Q: What does r2SCANh give for BaLa₂In₂Se₇ (#55)?
A: The cell length a is 12.212 Å, the cell length b is 13.055 Å and the lattice parameter c is 4.217 Å.

When Fe3Al (Fm-3m) is measured, a = 5.792 Å (BiF3 type (D03)).
Task: estimate the MS2 result for Fe3Al (Fm-3m).
Answer: cell length a 5.635 Å

Task: estimate the RPBE result for MgFe2O4 (Imma).
Answer: cell length a 5.990 Å, cell length b 6.050 Å and lattice parameter c 8.447 Å

Measurements on RbCuZrS3 (Cmcm) find a = 3.76 Å (single crystal, 293 K, single-crystal X-ray diffraction, on the paper's own axes).
Q: What does r²SCAN give for RbCuZrS₃ (#63)?
A: The cell length a is 3.767 Å, the cell length b is 14.742 Å and the lattice parameter c is 9.830 Å.

In experiments on FeWO4 (P2/c), a = 4.742, b = 5.716, c = 4.971 Å (single crystal, 300 K, single-crystal XRD, on the paper's own axes).
Task: estimate the rev-vdW-DF2 result for wolframite-type FeWO₄.
Answer: cell length a 4.672 Å, cell length b 5.688 Å, lattice parameter c 4.954 Å and unit-cell angle β 89.30 deg

Task: estimate the r²SCAN result for LiSrAl₃N₄ (#2).
Answer: cell length a 5.835 Å, cell length b 7.471 Å, lattice parameter c 9.914 Å, lattice angle α 83.62 deg and unit-cell angle β 76.82 deg

Task: estimate the HSE result for Bi₂Mo₃O₁₂ (#14).
Answer: cell length a 7.731 Å, cell length b 11.601 Å, lattice parameter c 12.064 Å and unit-cell angle β 113.85 deg

When Pb2(VO)3(SeO3)5 (Pnma) is measured, a = 17.013, b = 10.71, c = 9.059 Å (293 K, diffraction, on the paper's own axes).
Q: What does HSE give for Pb2(VO)3(SeO3)5 (Pnma)?
A: The cell length a is 17.319 Å, the cell length b is 10.759 Å and the lattice parameter c is 9.102 Å.

Experimentally, CuAl2 (I4/mcm) has a = 6.062, c = 4.89 Å (tetragonal).
Q: What does r²SCAN give for khatyrkite (CuAl₂)?
A: The cell length a is 5.997 Å and the lattice parameter c is 4.805 Å.

Measurements on KCoF3 (Pm-3m) find a = 4.069 Å (cubic perovskite, single crystal, 293 K, X-ray diffraction).
Q: What does HSE06+D3 give for perovskite KCoF₃?
A: The cell length a is 4.050 Å.

Experimentally, CsGeI3 (R3m) has a = 8.358, c = 10.61 Å (293 K, diffraction).
Task: estimate the RPBE result for CsGeI3 (R3m) (remark: it relaxed far from the starting structure).
Answer: cell length a 8.834 Å and lattice parameter c 13.470 Å

In experiments on RbPSe6 (Pca21), a = 11.776, b = 6.858, c = 11.46 Å (293 K, diffraction, on the paper's own axes).
Task: estimate the optB86b-vdW result for RbPSe6 (Pca21).
Answer: cell length a 11.865 Å, cell length b 6.792 Å and lattice parameter c 11.246 Å

As measured, CrP4 (C2/c) has a = 5.192, b = 10.761, c = 5.77 Å (powder X-ray diffraction, on the paper's own axes).
Q: What does HSE give for CrP₄ (#15)?
A: The cell length a is 5.175 Å, the cell length b is 10.887 Å, the lattice parameter c is 5.992 Å and the unit-cell angle β is 111.70 deg.

In experiments on Cs2ZnGe3Te8 (P212121), a = 8.134, b = 13.114, c = 18.826 Å (293 K, diffraction, on the paper's own axes).
Task: estimate the vdW-DF2 result for Cs2ZnGe3Te8 (P212121).
Answer: cell length a 8.505 Å, cell length b 13.851 Å and lattice parameter c 19.709 Å

In experiments on Sb (R-3m), a = 4.3, c = 11.252 Å (A7, alpha-arsenic type).
Task: estimate the PBE0 result for rhombohedral Sb (R-3m).
Answer: cell length a 4.308 Å and lattice parameter c 11.713 Å

Experiment gives Ni2NbSn (Fm-3m) a = 6.156 Å (diffraction).
Task: estimate the PBE+D3 result for full-Heusler Ni₂NbSn.
Answer: cell length a 6.129 Å

Q: What does r2SCAN+rVV10 give for Hg₇InS₆Cl₅ (#2)?
A: The cell length a is 7.410 Å, the cell length b is 10.382 Å, the lattice parameter c is 13.747 Å, the lattice angle α is 108.74 deg, the unit-cell angle β is 104.99 deg and the unit-cell parameter γ is 93.90 deg.

Task: estimate the r2SCAN+D3 result for K₆Yb₃P₅S₂₀ (#15).
Answer: cell length a 26.954 Å, cell length b 12.526 Å, lattice parameter c 25.120 Å and unit-cell angle β 118.03 deg

In experiments on LiPd2Ge (Fm-3m), a = 6.008 Å (Heusler L21, 300 K, powder XRD).
Task: estimate the B3LYP result for Heusler LiPd2Ge (Fm-3m).
Answer: cell length a 6.129 Å

As measured, Re3B (Cmcm) has a = 2.89, b = 9.313, c = 7.258 Å (diffraction, on the paper's own axes).
Q: What does MS2 give for Re₃B (#63)?
A: The cell length a is 2.878 Å, the cell length b is 9.306 Å and the lattice parameter c is 7.258 Å.

In experiments on Cu2MnIn (Fm-3m), a = 6.217 Å (diffraction).
Task: estimate the DFT-LDA result for Cu2MnIn (Fm-3m).
Answer: cell length a 6.000 Å

Experimentally, TiS3 (P21/m) has a = 4.973, b = 3.405, c = 8.815 Å (powder XRD at room temperature, on the paper's own axes).
Task: estimate the revTPSS result for TiS3 (P21/m) (remark: it relaxed far from the starting structure).
Answer: cell length a 5.010 Å, cell length b 3.395 Å, lattice parameter c 10.396 Å and unit-cell angle β 94.33 deg

In the lab, Mn3Sn (P63/mmc) shows a = 5.674, c = 4.537 Å (Ni3Sn (D0_19) type, Sn-saturated at 475-635 C, X-ray diffraction).
Task: estimate the LAK result for Mn₃Sn (#194).
Answer: cell length a 5.944 Å and lattice parameter c 4.699 Å

Experimentally, Sn2S3 (Pnma) has a = 8.878, b = 3.751, c = 14.02 Å (diffraction, on the paper's own axes).
Q: What does r²SCAN give for ottemannite Sn₂S₃?
A: The cell length a is 9.175 Å, the cell length b is 3.762 Å and the lattice parameter c is 14.406 Å.